Computed values

Zr8AgAuIn2 (C2/m) was studied in r²SCAN+SOC, where its density of states within about 0.4 eV of the Fermi energy equals 0.874 states/eV per atom.
Within r²SCAN+SOC, Mg6ZnS2Se5 (R3m) (remark: doubtful: it includes the strain energy of another functional's geometry) is found to have a ΔEf of -1.4 eV per atom.
Within DFT-HSE06, TiGeO4 (I-4m2) (-3.6% (110) biaxial strain) (remark: without LO-TO splitting) is found to have a top zone-centre optical mode of 795 1/cm.
CdP2 (P-3m1) was studied in rVV10, where its volume equals 23 Å³/atom. In experiments on CdP2 (Pna21), the volume is 23.07 Å³/atom (diffraction).
Within DFT-r2SCAN, Ti3HfC3N (Amm2) (using the Ti3NbC3N cell parameters) is found to have an e-ph coupling constant of 0.360 and a mean free path of electrons at 300 K of 10.61 nm.
Within DFT-HSE06, Mg2SnO4 (Cmc21) (at 5 GPa) is found to have a volume of 10 Å³/atom.
Within r²SCAN+D3(BJ)-ATM, Li2BeSiTe4 (I-4) is found to have a lowest q = 0 optical phonon frequency ν_opt (minus sign if imaginary) of 54.80 1/cm, a mean clamped-ion dielectric constant of 6.365, a direction-averaged n(0) of 2.523 and a Δn (ne − no) of 0.077.
Within DFT-r2SCAN, C40 tungsten silicide (+0.5% [1-100] uniaxial strain) is found to have a mean transverse normal strain of -0.097 %.